## CoTcF$_{6}$ (space group R-3)
r²SCAN results
formation energy: -2.40 eV per atom

## CoRh$_{9}$ (space group C2/m)
GGA-PBE results
largest atomic moment: 1.82 μB
magnetisation: 0.00 T
size of the spin polarisation at Fermi level: 0.0 %
lead of parallel spins over the best other order: -30 meV per magnetic atom

## BeZn$_{2}$As$_{2}$ (space group P-4m2)
r²SCAN results
volume: 17.6 Å³ per atom

## CsNaCd$_{2}$S$_{3}$ (space group R3m)
HSE results
calculated least direct gap: 2.14 eV
density: 4.11 g/cm³
energy above competing phases: 63 meV/atom

## YSn$_{3}$ (space group Amm2)
r²SCAN results
density: 6.84 g/cm³
energy above competing phases: 118 meV/atom
cohesive energy: 3.84 eV/atom
states at Fermi level: 0.45 per eV per atom

## LiNbO$_{3}$ (lithium niobate) (space group C2/c)
GGA-PBE results
volume: 12.0 Å³ per atom
experiment: LiNbO3 (R3c): volume = 10.55 Å³/atom (diffraction)

## Li3Pb (space group Fm-3m)
r²SCAN results
formation energy: -0.39 eV per atom

## KNO$_{3}$ (potassium nitrate) (space group P4bm)
GGA-PBE results
density: 2.19 g/cm³
energy above competing phases: 26 meV/atom
cohesive energy: 4.09 eV/atom
experiment: KNO3 (Pnma): density = 2.1 g/cm³ (specific gravity), cohesive energy = 1804.1 kJ/mol, or 3.7396 eV per atom (enthalpy of atomisation at 298 K)

## Pa$_{3}$As$_{4}$ (space group I-43d)
r²SCAN results
magnetic moment: 0.41 μB per atom

## Ta$_{2}$SiTe$_{4}$ (space group P2$_{1}$/c)
r²SCAN results
magnetic moment: 0.00 μB per atom

## Ti$_{2}$InC MAX phase
r²SCAN results
density: 6.15 g/cm³
energy above competing phases: -43 meV/atom
cohesive energy: 5.64 eV/atom
states at Fermi level: 0.28 per eV per atom
experiment: density = 6.2 g/cm³ (theoretical density from lattice parameters)

## LiIn$_{2}$AlS$_{5}$ (space group P2$_{1}$)
GGA-PBE results
calculated least direct gap: 1.92 eV

## Cs2MgHgF6 (space group P4/mmm)
r2SCAN+rVV10 results
density: 6.08 g/cm³
energy above competing phases: 20 meV/atom
cohesive energy: 3.82 eV/atom

## Li$_{3}$CoNbO$_{5}$ (space group P1)
r2SCAN+U results
largest atomic moment: 2.58 μB
magnetisation: 0.00 T
lead of parallel spins over the best other order: -26 meV per magnetic atom

## LiFeF4 (space group P21/c), element: Li
r2SCAN+U results
mean binding energy of the Li: 6.51 eV per atom
mean voltage for removing all the Li: 6.51 V
swelling with the Li, against the emptied crystal: 4.4 %
energy above rivals with all the Li removed: 29 meV per atom
specific energy as a cathode for Li: 1257 Wh/kg

## RbPb$_{2}$Ta$_{3}$O$_{10}$ (space group P4/mmm)
r2SCAN+rVV10 results
shear modulus: 31 GPa
Young's modulus: 86 GPa

## CuAl2Si2N5 (space group P21)
r²SCAN results
density: 4.04 g/cm³
energy above competing phases: 72 meV/atom
cohesive energy: 5.62 eV/atom

## Os3As4Te2 (space group P21/c)
r2SCAN+rVV10 results
density: 11.00 g/cm³
cohesive energy: 5.06 eV/atom

## rock-salt europium sulfide
r2SCAN+rVV10 results
largest atomic moment: 6.77 μB
magnetisation: 1.64 T
size of the spin polarisation at Fermi level: 82 %
lead of parallel spins over the best other order: 27 meV per magnetic atom
experiment: saturation magnetisation = 1.488 T (0 K)

## VCoGa$_{8}$ (space group P4/mmm)
r²SCAN results
density: 6.39 g/cm³
energy above competing phases: 228 meV/atom
cohesive energy: 3.16 eV/atom
states at Fermi level: 0.47 per eV per atom

## ThTiSi (space group P4/nmm)
r2SCAN+rVV10 results
formation energy: -0.63 eV per atom

## orthorhombic Y$_{2}$TiO$_{5}$
r2SCANh results
magnetic moment: 0.00 μB per atom

## L21 Fe2CoGa (space group Fm-3m)
GGA-PBE results
formation energy: -0.04 eV per atom

## CsCrBr$_{3}$ (cesium chromium tribromide) (space group C2/c)
r2SCAN+U+rVV10 results
volume: 31.5 Å³ per atom
experiment: CsCrBr3 (P63mc): volume = 32.44 Å³/atom (diffraction)

## Cr$_{2}$V$_{3}$Se$_{6}$ (space group R-3)
r²SCAN results
largest atomic moment: 2.87 μB
magnetisation: 0.00 T
lead of parallel spins over the best other order: -105 meV per magnetic atom

## Co3V3O8 (space group Imm2)
r²SCAN results
volume: 10.4 Å³ per atom

## HfGeO$_{4}$ (hafnium germanate) (space group Cmcm)
GGA-PBE results
magnetic moment: 0.00 μB per atom

## B2 RhIn
GGA-PBE results
volume: 17.0 Å³ per atom
experiment: volume = 16.32 Å³/atom (diffraction)

## PbO$_{2}$ (lead dioxide) (space group Pnma)
r²SCAN results
density: 10.57 g/cm³
energy above competing phases: 132 meV/atom
cohesive energy: 3.67 eV/atom
experiment: PbO2 (P42/mnm): cohesive energy = 3.34 eV per atom (heats of formation); PbO2 (phase not stated): density = 9.375 g/cm³ (tetragonal)

## Ag$_{2}$RuNbO$_{6}$ (space group R-3)
r²SCAN results
density: 6.42 g/cm³
energy above competing phases: 8 meV/atom
cohesive energy: 4.99 eV/atom

## Na$_{2}$AgSb (space group P6$_{3}$/mmc)
HSE results
calculated band gap: 0.46 eV

## Zr$_{2}$FeP$_{2}$ (space group P6$_{3}$mc)
r2SCAN+rVV10 results
formation energy: -1.18 eV per atom